{"formula": "33R-SiC", "sg": "R3m", "case": "-1.5% biaxial strain in the (0001) plane", "xc": "MEAM (force field)", "strain energy [meV per atom]": 8.544, "avg. in-plane stress (+ = tension) [GPa]": -8.892}
{"formula": "ZrMoRu", "sg": "I4mm", "xc": "PET-OMat-S (machine-learned potential)", "formation enthalpy [eV/atom]": -0.08}
{"formula": "Ba2BeN2", "sg": "I4/mmm", "case": "uniaxially strained by +1.5% along [100], zero transverse strain", "xc": "PBEsol+D3(BJ)", "remark": "without LO-TO splitting", "ω_max(Γ) [cm-1]": 1198}
{"formula": "Cu2SiSe3", "sg": "Cmc21", "xc": "DFT (PBEsol)", "harmonic mean of the directional hole effective masses [m0]": 0.596, "G_VRH [GPa]": 30.85, "E_VRH [GPa]": 81.43, "Poisson's ratio (Voigt–Reuss–Hill average)": 0.320, "polycrystalline longitudinal elastic wave velocity v_l [km s⁻¹]": 4.662}
{"formula": "CuPd2In", "sg": "Fm-3m", "xc": "PET-OMAD-S (machine-learned potential)", "remark": "without LO-TO splitting", "ω_max(Γ) [cm-1]": 191}
{"formula": "Ir4SO3Cl4", "sg": "P3m1", "xc": "r2SCAN+D3(BJ)", "remark": "doubtful: the cell and its end members may not have kept one structure", "alloy formation enthalpy from the P3m1 parent compounds IrSCl and IrOCl [meV per atom]": 12.73}
{"formula": "CuPdAs", "sg": "P4/nmm", "case": "at the lattice parameters of RhPdAs", "xc": "DFT (PBEsol)", "mean density of states in a window of roughly ±0.2 eV centred on E_F [states/eV per atom]": 0.469, "intraband plasma frequency ω_p (isotropic average) [eV]": 6.676, "intraband plasma frequency ω_p (E ∥ ab) [eV]": 7.091, "ħω_p,c [eV]": 5.757, "(ρλ)_avg over directions [10⁻¹⁶ Ω m²]": 8.558, "ρλ figure of merit for basal-plane transport [10⁻¹⁶ Ω m²]": 7.662}
{"formula": "Ba2Ca2SiGeS8", "sg": "Pm", "xc": "r2SCAN+D3(BJ)-ATM", "electron band mass [m0]": 0.81}
{"formula": "InGa2AsP2", "sg": "I-4m2", "xc": "MS-B86bl", "V/N [Å3/atom]": 23.3}
{"formula": "CdHgS2", "sg": "Pmc21", "xc": "r2SCAN meta-GGA", "cell length a [Å]": 4.182, "b lattice parameter [Å]": 7.225, "c-axis lattice parameter [Å]": 6.809, "D_calc [g/cm^3]": 6.087, "mean nearest-neighbour distance [Å]": 2.549}
{"formula": "Na2CaSnBr6", "sg": "R3", "xc": "vdW-DF", "formation enthalpy [eV/atom]": -1.85}
{"formula": "Hf2N2S", "sg": "P63/mmc", "xc": "TASK", "harmonic mean of the directional hole effective masses [m0]": 0.459}
{"formula": "MgCd3SeTe3", "sg": "Pmm2", "xc": "vdW-DF-cx", "electron band mass [m0]": 0.08}
{"formula": "TiTaMnIr", "sg": "F-43m", "xc": "r2SCAN meta-GGA", "calculated energy gap [eV]": 0.00}
{"formula": "Sn2AsTe", "sg": "R-3m", "xc": "optB86b-vdW", "mean density of states in a window of roughly ±0.2 eV centred on E_F [states/eV per atom]": 0.587}
{"formula": "Hg3S2Se", "sg": "C2/c", "case": "at the lattice parameters of Pb3S2Se", "xc": "DFT (PBEsol)", "remark": "without LO-TO splitting", "ω_max(Γ) [cm-1]": 309}
{"formula": "Ga5Sc3N8", "sg": "P3m1", "xc": "HSE06 hybrid DFT", "calculated energy gap [eV]": 3.40}
{"formula": "hexagonal La2O3", "sg": "P-3m1", "case": "strained +3.6% in shear between [0001] and [11-20]", "xc": "r2SCAN meta-GGA", "mean nearest-neighbour distance [Å]": 2.423, "d_min(La–first shell) [Å]": 2.362, "longest La bond length in the first coordination shell [Å]": 2.782}
{"formula": "CsPbBr3", "sg": "Cmcm", "xc": "DFT (PBEsol)", "calculated minimum direct band gap [eV]": 2.713}
{"formula": "Ni2In-type Co2Ge", "xc": "r2SCAN+rVV10", "mean density of states in a window of roughly ±0.2 eV centred on E_F [states/eV per atom]": 0.872}
{"formula": "BSi2P", "sg": "I-42d", "case": "+1.2% [100] uniaxial strain", "xc": "r2SCAN meta-GGA", "V/N [Å3/atom]": 15.3}
{"formula": "GeS2", "sg": "P3121", "xc": "optB88-vdW", "V/N [Å3/atom]": 23.4, "measured": "GeS2 (I-42d): volume = 22.88 Å³/atom (diffraction)"}
{"formula": "Ga7AlN5As3", "sg": "P3m1", "case": "-3% biaxial strain in the (0001) plane", "xc": "HSEsol", "calculated energy gap [eV]": 0.00}
{"formula": "K2PtS2", "sg": "Cmc21", "xc": "DFT (PBEsol)", "remark": "without LO-TO splitting", "ω_max(Γ) [cm-1]": 352}
{"formula": "Mn2RhB2", "sg": "Cmmm", "case": "strained +1.5% in shear between [010] and [001]", "xc": "DFT (PBEsol)", "frequency of the lowest Γ-point optical mode (negative values denote imaginary frequencies) [cm-1]": 137.2}
{"formula": "TaPd2", "sg": "Immm", "xc": "r2SCAN meta-GGA", "V/N [Å3/atom]": 15.5, "measured": "volume = 15.36 Å³/atom (diffraction)"}
{"formula": "Ta2AlC", "sg": "R3m", "case": "at the lattice parameters of V2AlC", "xc": "HSE06 hybrid DFT", "calculated energy gap [eV]": 0.00, "measured": "unstrained Ta2AlC (211 MAX phase, P63/mmc): band gap = 0 eV (a metal, no gap)"}
{"formula": "RbLiBr2", "sg": "P4/nmm", "xc": "DFT (PBEsol)", "orientationally averaged electronic relative permittivity ε_r,∞": 2.895, "mean long-wavelength refractive index": 1.702, "signed birefringence (n_ε − n_ω)": -0.030}
{"formula": "CsRbTe", "sg": "P4/nmm", "case": "biaxially strained by -1.5% in the (001) plane", "xc": "PBEsol+D3(BJ)-ATM", "remark": "without LO-TO splitting", "ω_max(Γ) [cm-1]": 95}
{"formula": "cubic Laves phase ZrCr2", "xc": "DFT (PBEsol)", "formation enthalpy [eV/atom]": -0.04}
{"formula": "RbPBr6", "sg": "C2/m", "case": "biaxially strained by +1.5% in the (001) plane", "xc": "HSE06 hybrid DFT", "V/N [Å3/atom]": 38.4}
{"formula": "FeB-type HfB", "sg": "Pnma", "xc": "PET-OMAD-S (machine-learned potential)", "V/N [Å3/atom]": 12.7}